Calculated properties

vdW-DF2 run on MgCu2-type ZrV₂ finished: lattice constant a = 7.475 Å [observed: a = 7.439 Å (C15)]
vdW-DF2 run on indium(I) iodide (InI) [Cmcm] finished: atomic volume = 45 Å³ per atom [observed: volume 37.20 Å³/atom (diffraction)]
BEEF-vdW run on Rb₄Ge(P₂S₆)₂ [C2/c] finished: calculated min. direct gap = 2.13 eV
r²SCAN, corrected for spin-orbit coupling run on yellow-phase CsSnI3 [Pnma] finished: formation energy = -1.1 eV per atom